[PBE] tetragonal CoNi2Si6 (I4/mmm), +2% uniaxial strain along [100]: N(E) within ~0.2 eV of EF = 0.179 states/eV per atom, strain energy = 2.953 meV/atom, uniaxial tensile stress (negative in compression) = 3.603 GPa
[PBE] hexagonal ScFeGe (P-62m), -1% biaxial strain in the (10-10) plane: N(E) within ~0.2 eV of EF = 0.981 states/eV per atom, electron spin polarization in an energy window around EF = -46.06 %, maximum site-projected spin moment = 1.995 μB, strain energy = 1.219 meV/atom, mean in-plane stress σ∥ (positive = tensile) = -1.325 GPa [experimental value: unstrained ScFeGe (hexagonal Fe2P-type, P-62m): ordered moment 0.53 μB (single crystal, for Fe, 4 K, single-crystal neutron diffraction)]
[PBEsol] Si3C2Ge (Imm2), -4.5% biaxial strain in the (001) plane, other dimensions held: N(E) within ~0.2 eV of EF = 0.133 states/eV per atom, mean in-plane stress σ∥ (positive = tensile) = -20.10 GPa
[WC] Hf4CN3 (Pmmm): N(E) within ~0.2 eV of EF = 0.286 states/eV per atom